InMg₂N in R3̄m, #166 by HISS (remark: doubtful) → N(E) within ~0.4 eV of E_F 0.172 states/eV per atom
CsBiO2 in C2/c, Sb substituting for Bi, 1 in 8 by HSE06 hybrid DFT → energy of substitution -0.77 eV
CoWZrSi₂ in I4̄m2, #119, (100) surface, 7.5 Å film by DFT (PBEsol) → E_vac − E_F 4.62 eV
Ca₁₁Sr in P4/mmm, #123, Ba_Ca (site 3 of 5), 1 in 22 by r2SCAN meta-GGA → N(E) within ~0.4 eV of E_F 1.103 states/eV per atom
ordered Mg₀.₂₅Zn₀.₇₅S in P3m1, #156 by DSH → theoretical max. energy gap near E_F 4.177 eV, theoretical ε(lowest unoccupied) − ε(highest occupied) 4.177 eV [experimental value: Mg0.25Zn0.75S (alloy, P63mc): band gap 3.95 eV (film, 300 K, optical transmission)]
K2MgCoH6 in P-3m1, (11-20) surface, 11.5 Å film by DFT (PBEsol) → surface formation energy 0.27 J m⁻²
Al₄Ga₂N₅As in Cm, #8, neutral V_N (site 3 of 5), 24-atom cell by r²SCAN+rVV10+SOC → N(E) within ~0.4 eV of E_F 0.126 states/eV per atom
CoNi₂W in Ama2, #40 by HSE06 hybrid DFT (remark: doubtful: the cells may be in different spin or electronic states, so their differences needn't come from the stated change) → E_f 0.27 eV atom⁻¹
TeSeO₄ in Cc, #9 by DD-RSH-CAM → theoretical max. energy gap near E_F 5.164 eV, theoretical ε(lowest unoccupied) − ε(highest occupied) 5.164 eV
CuNiV₂ in P4/mmm, #123, (110) surface, 7.0 Å film by DFT (PBEsol) → surface formation energy 2.67 J m⁻²
ordered HgS₀.₁₂₅Te₀.₈₇₅ in Fmm2, #42, neutral Oᵢ, 32-atom cell, from the pure elements by HSE06 hybrid DFT (remark: doubtful: it includes the strain energy of another functional's geometry) → formation energy E_f -0.19 eV
ordered Sc₀.₂₅In₀.₅Ga₀.₂₅N in C2/m, #12 by DFT (PBEsol) → average volume per atom 11.5 Å³/atom
NiRu₄Zr₅ in P4/mmm, #123, (101) surface, 9.5 Å film by r2SCAN meta-GGA → E_vac − E_F 3.64 eV
trirutile Ta₂NiO₆, Cr_Ni, 25% Cr by MS0 (remark: doubtful: the moment doesn't fit the electron count, so bands are partly filled on this k-mesh) → total spin magnetic moment of the cell 8.667 Bohr magnetons, largest on-site spin moment 2.974 Bohr magnetons
Sn₄GaAu₅ in P1, #1, neutral V_Au (site 4 of 5), 30-atom cell by r²SCAN+rVV10 → N(E) within ~0.4 eV of E_F 0.384 states/eV per atom
BiAuPd₄Mg₂ in R3̄m, #166, neutral Mg_Bi, 32-atom cell by r2SCAN meta-GGA → N(E) within ~0.4 eV of E_F 0.388 states/eV per atom
Ga₃Co₄Ta in I4/mmm, #139, (100) surface, 6.1 Å film by HISS (remark: doubtful) → E_vac − E_F 4.40 eV
Cs₂TeCl₄Br₂ in I4/mmm, #139 by HSEsol → theoretical bandgap 3.06 eV
YLaPS in R3m, #160, (112̄0) surface, 10.1 Å film by MACE-MPA-0 (machine-learned potential) → surface formation energy 1.15 J m⁻²
Cr₅CsS₈ in C2/m, #12, Cl_S (site 1 of 4), 6.25% Cl by r2SCAN meta-GGA (remark: not the ground state) → total spin magnetic moment of the cell 31 Bohr magnetons, largest on-site spin moment 3.085 Bohr magnetons
Zr4AsN2S in P-6m2, (11-20) surface, 5.1 Å film by PET-OMat-S (machine-learned potential) → surface formation energy 1.50 J m⁻²
Sc₂LaNO₂ in P3̄m1, #164, neutral Cᵢ, 54-atom cell, from the pure elements by DFT-LDA (remark: doubtful: it includes the strain energy of another functional's geometry) → formation energy E_f 3.59 eV
β-MoMgO₄ in C2/m, #12, Na_Mg (site 1 of 2), 1 in 8 by r2SCAN meta-GGA → theoretical max. energy gap near E_F 3.069 eV, theoretical ε(lowest unoccupied) − ε(highest occupied) 0.801 eV [experimental value: MoMgO4 (C2/m): optical gap 4.97 eV (the energy at which the edge's Urbach tails converge, from 100 to 500 K, by optical absorption, on a single crystal)]
PtSnTiS₆ in Cm, #8, sheet, 1 layer by DFT-LDA → theoretical bandgap 0.83 eV